First-principles data

formula; space group; experiment; theory; result
monoclinic LaTaON2; Pm; -; r2SCAN; atomic volume 13.5 Å^3/atom
trigonal SrHf2N3; P-3m1; -; r2SCAN+rVV10; magnetic moment per atom 0.00 μB per atom
beta-LiAsSe2; -; band gap = 1.06 eV (powder); G0W0 with spin-orbit coupling; calculated VBM–CBM gap 1.26 eV
rhombohedral BaCo6Ni6B6; R-3m; -; r2SCAN; atomic volume 10.2 Å^3/atom
hexagonal Li2RhPt; P-6m2; -; r2SCAN+rVV10; "ħω_p (largest principal component) 8.46 eV; range of the plasma energy ħω_p over all directions (highest minus lowest) 7.33 eV"
rhombohedral KBe2(BO3)F2; R-3c; -; r2SCAN+rVV10; E_form -3.07 eV atom⁻¹
CaHgCd; P-6m2; -; r2SCAN; "crystallographic density Dx 7.70 g/cm³; decomposition energy (negative if stable) -8 meV/atom; cohesive energy Ec 1.67 eV atom⁻¹; total density of states (TDOS) at EF 0.48 per eV per atom"
tetragonal LiSrAuBiAs; P4/nmm; -; PBEsol; "ρel-ph (T = 300 K, lowest-resistivity direction) 21.12 μΩ cm; resistivity anisotropy ρ_max/ρ_min 22.42; Ziman resistivity ρe-ph at T = 77 K 7.15 μΩ cm; phonon-limited TCR at 300 K 0.34 % per K; Drude scattering time τ at 300 K 10.3 fs; unscreened plasma energy ħω_p calculated with the PBEsol functional 3.91 eV"
hexagonal PdVS2; P63/mmc; -; r2SCAN; "width of the photon-energy range with indefinite permittivity 0.00 eV; metric chroma (C*) 6; L* 69; CIELAB a* 1; b* value -5; smallest eigenvalue of the plasma frequency tensor 2.11 eV"
triclinic Ba2B3S6Br; P-1; -; HSE06; εs 8.1
tetragonal Ac2RuZn; P4/mmm; -; r2SCAN; E_form -0.10 eV atom⁻¹
YCrS3; Pnma; -; r2SCAN, averaged at 300 K; average effective mass of holes 0.55 mₑ
tetragonal Cs2BaCeO4; I-4; -; r2SCAN; atomic volume 26.4 Å^3/atom
orthorhombic SrCaCu2O4; Amm2; -; rev-vdW-DF2; E_form -1.89 eV atom⁻¹
triclinic Li5CrF7; P1; -; r2SCAN+U; E_form -3.02 eV atom⁻¹
orthorhombic Cu2HgS3; Imm2; -; r2SCAN, from the optical spectrum; ωp,intra 3.73 eV
trigonal SrLaPt2Sb2; P-3m1; -; r2SCAN; ρ(300 K) 27.4 μΩ cm
trigonal BaLaCu2Sb2; P-3m1; -; linear response in PBEsol; λe-ph 0.38
orthorhombic MgPdSn; Pnma; -; r2SCAN; "crystallographic density Dx 6.57 g/cm³; decomposition energy (negative if stable) 36 meV/atom; cohesive energy Ec 3.54 eV atom⁻¹; total density of states (TDOS) at EF 0.31 per eV per atom"
PrDyO2Te; P4/nmm; -; r2SCAN; "crystallographic density Dx 7.52 g/cm³; decomposition energy (negative if stable) 14 meV/atom"
orthorhombic SiSeS; I212121; -; r2SCAN+rVV10; E_form -0.62 eV atom⁻¹
LiCuS; R-3m; -; HSE06; magnetic moment per atom 0.00 μB per atom
BiPdTe; P-3m1; -; PBEsol; "logarithmically averaged phonon energy ħω_log 7.2 meV; clean-limit London penetration depth 45 nm; coherence length ξ of the defect-free superconductor 590 nm; relative spread of the superconducting gap Δk across the Fermi surface 63 %; product λ⟨ω²⟩ of EPC constant and mean square phonon frequency 60 meV²"
Ca6PN3; R3; -; r2SCAN+rVV10; "crystallographic density Dx 2.65 g/cm³; cohesive energy Ec 4.20 eV atom⁻¹"